According to rev-vdW-DF2, SiP2O6F2 in P-3 (under biaxial strain of +1.5% in the (0001) plane) has a V/N of 11.7 Å^3/atom. In the lab, MnSn2 (I4/mcm) shows a volume of 19.94 Å³/atom (157 K, diffraction). At the SevenNet-l3i5 (machine-learned potential) level, manganese distannide in I4/mcm shows a V/N of 19.8 Å^3/atom. According to PET-OMat-S (machine-learned potential), Hf2Si5C7 in R3m has a V/N of 12.1 Å^3/atom. At the SevenNet-0+D3(BJ) (machine-learned potential) level, C6HI2N3O6 in C2 shows a V/N of 15.3 Å^3/atom. At the CHGNet 0.3.0 (machine-learned potential) level, InAl5As3P3 in P3m1 (P = 6 GPa) shows a V/N of 21.3 Å^3/atom. At the BEEF-vdW level, Co3Ni3In2 in R3m shows a V/N of 13.5 Å^3/atom. At the optB88-vdW level, Tl2CdZnF6 in Fm-3m shows a V/N of 16.0 Å^3/atom. At the HSE06 level, Pb3Cd3SSe5 in P3m1 shows a V/N of 25.5 Å^3/atom. At the PBEsol level, Nb6Ti7 in R-3m shows a V/N of 16.8 Å^3/atom. In experiments on unstrained FeAl (Pm-3m), the volume is 12.32 Å³/atom (diffraction). At the EAM (force field) level, FeAl in Pm-3m (-0.8% biaxial strain in the (111) plane) shows a V/N of 13.3 Å^3/atom. According to MACE-MPA-0 (machine-learned potential), Y3Co3Ge in Cmcm has a V/N of 18.8 Å^3/atom. According to r2SCAN+rVV10, carbon diselenide in Pa-3 has a V/N of 17.2 Å^3/atom. At the MACE-MPA-0 (machine-learned potential) level, SnGeSi3 in C2/m shows a V/N of 23.6 Å^3/atom. At the rev-vdW-DF2 level, Mo2SSe3 in Cm shows a V/N of 20.6 Å^3/atom. At the PBEsol level, CoCu5Pd3 in Imm2 (P = 10 GPa) shows a V/N of 11.9 Å^3/atom. At the HSE06 level, AlB4NSb4 in R3m (P = 5 GPa) shows a V/N of 16.8 Å^3/atom.